{"compound": "hexagonal CoNiAl6", "space_group": "P-6m2, No. 187", "method": "PBEsol", "volume per atom [Å³ per atom]": 13.9}
{"compound": "triclinic C30H15IN9", "space_group": "P1, No. 1", "system": "pressurized to 3 GPa", "method": "MACE-MPA-0+D3(BJ) (machine-learned potential)", "volume per atom [Å³ per atom]": 10.7, "measured": "C30H15IN9 (P1) at ambient pressure: volume = 12.48 Å³/atom (293 K, diffraction)"}
{"compound": "tetragonal Nb4Pt5Pd", "space_group": "P4/mmm, No. 123", "method": "MS1", "DOS near E_F (about ±0.2 eV) [states/eV per atom]": 0.646}
{"compound": "cubic ScAgNiGa", "space_group": "F-43m, No. 216", "method": "PET-OMat-S (machine-learned potential)", "compression modulus [GPa]": 110}
{"compound": "hcp Fe", "space_group": "P63/mmc", "method": "HSE06", "DOS near E_F (about ±0.2 eV) [states/eV per atom]": 0.814, "mean Fermi velocity ⟨v_F⟩ [10⁵ m/s]": 5.187}
{"compound": "trigonal BeMg2Se2Te", "space_group": "P3m1, No. 156", "method": "PBEsol+SOC", "harmonic average of the effective mass of holes over crystal directions [m_0]": 0.360}
{"compound": "FeRh2S4", "space_group": "P-1", "method": "HSE06", "remark": "doubtful: the run may have ended in a false, metastable or unconverged electronic or spin state", "computed energy band gap [eV]": 1.06}
{"compound": "monoclinic CdMnSe2", "space_group": "Cm, No. 8", "system": "ε_biax = +1.6% in the (001) plane, all other strains zero", "method": "r2SCAN", "electron effective mass m* [m_0]": 0.16}